DFT results

BaSr3I4Br4 [Pm] by PET-OMat-S (machine-learned potential) → formation energy -2.08 eV/atom
Sc2CuAl [P4/mmm, No. 123] by PET-OMat-S (machine-learned potential) → shear modulus (Hill average) 39.52 GPa, Young's modulus (Hill average) 102.0 GPa, elastic constant C11 113.4 GPa, elastic constant C12 52.24 GPa, elastic constant C13 74.80 GPa, elastic constant C33 100.2 GPa
CuIn3P2S2 [P-4m2, No. 115] by HSE06 → lowest optical phonon at the zone centre (negative if imaginary) 58.24 cm⁻¹
chalcopyrite MgSiN2, biaxially strained by +2% in the (001) plane by r2SCAN → volume 10.6 Å³/atom
Pb5CdS5Se [P3m1, No. 156], ε = +2% along [0001], all other strain components zero by PBEsol → energy relative to the unstrained cell 2.714 meV/atom, uniaxial stress, positive in tension 1.715 GPa
WTlOI2Br2 [C2/m] by r2SCAN → density of states within about 0.4 eV of the Fermi level 0.514 states/eV per atom
ZrSe5 [Cmcm] by LDA (remark: doubtful: it includes the strain energy of another functional's geometry) → formation energy -0.70 eV/atom
Cd3N2 [P6_3/mmc, No. 194] by PBEsol → lowest optical phonon at the zone centre (negative if imaginary) 40.06 cm⁻¹
Ti2NiAl8 [P4/mmm, No. 123] by PBEsol → volume 15.2 Å³/atom
Ru3Pt [Pm-3m] by PBEsol → density of states within about 0.4 eV of the Fermi level 1.024 states/eV per atom, shear modulus (Hill average) 210.4 GPa, Young's modulus (Hill average) 522.3 GPa, highest zone-centre vibration of the computed cell 194.1 cm⁻¹, energy of mixing from Pt and Ru in the Fm-3m structure -32.39 meV/atom, Poisson's ratio (Hill average) 0.241
Mo2WRh5 [Amm2, No. 38] by MACE-MPA-0 (machine-learned potential) → shear modulus (Hill average) 137.5 GPa, Young's modulus (Hill average) 356.4 GPa, highest zone-centre vibration of the computed cell 220.4 cm⁻¹, energy of mixing from Mo3Rh5 and W3Rh5 in the Amm2 structure -2.940 meV/atom, Poisson's ratio (Hill average) 0.296, longitudinal speed of sound in a polycrystal 6.112 km/s
Li2ZnSnS2Se2 [C2, No. 5] by MACE-MPA-0 (machine-learned potential) → bulk modulus 36 GPa
Cs2LiInCl6 [P-3m1], +1.5% uniaxial strain along [1-100] by PET-OMat-S (machine-learned potential) → lowest optical phonon at the zone centre (negative if imaginary) 26.65 cm⁻¹
CaMg3La2 [P4/mmm], on the lattice of SrMg3La2 by r2SCAN → phonon-limited resistivity at 300 K 63.1 μΩ cm
RbY2TlS4 [P-6m2] by HSE06 → volume 26.8 Å³/atom
RbTaO3 [R-3, No. 148] by revTPSS → mean electron effective mass 4.88 m_e
ordered In0.25Ga0.5Al0.25Sb [Amm2, No. 38], -3% biaxial strain in (100), no Poisson relaxation by r2SCAN → mean distance to the nearest neighbour 2.625 Å, shortest distance from Al to its first shell of neighbours 2.623 Å, longest distance from Al to its first shell of neighbours 2.664 Å
SiN2 [Pa-3, No. 205], +1% uniaxial deformation along [110] by r2SCAN+D3(BJ) → energy relative to the unstrained cell 1.891 meV/atom, uniaxial stress, positive in tension 8.305 GPa
ordered GaAs0.25P0.5Sb0.25 [I-4, No. 82] by PET-OMat-S (machine-learned potential) → formation energy -0.30 eV/atom
TiN [P6_3/mmc, No. 194], starting from the NiAs-type structure by r2SCAN → volume 9.8 Å³/atom; vs experiment: TiN (Fm-3m): volume = 9.49 Å³/atom (diffraction)
Mg2GeO4 [Fd-3m], -1.5% uniaxial strain along [001] by HISS → computed smallest direct gap 6.657 eV, energy relative to the unstrained cell 1.696 meV/atom, uniaxial stress, positive in tension -3.650 GPa; vs experiment: Mg2GeO4 (spinel, Fd-3m): optical gap = 5.1 eV (film, spectroscopic ellipsometry)
ordered NaLi2P0.5Sb0.5 [Pmm2, No. 25] by PBEsol → formation energy -0.53 eV/atom
Ti6C [P-31m, No. 162], in the Ti6N lattice by PBEsol → lowest optical phonon at the zone centre (negative if imaginary) 124.2 cm⁻¹
ordered Hf0.25Ti0.75N [I4/mmm, No. 139] by BEEF-vdW → density of states within about 0.2 eV of the Fermi level 0.441 states/eV per atom